We ran r2SCAN+U on the manganese vanadium oxide MnV4O12 [C2] and found that its elastic stiffness C11 is 113 GPa, its elastic stiffness C12 is 47.4 GPa, its elastic stiffness C13 is 34.2 GPa, its elastic stiffness C22 is 68.0 GPa, its elastic stiffness C23 is 35.3 GPa and its elastic stiffness C33 is 107 GPa.
When GeNb3S6 [P6322] is calculated with r²SCAN, the V/N is 19.8 Å^3/atom. As measured, GeNb3S6 (P63/mcm) has a volume of 19.47 Å³/atom (diffraction).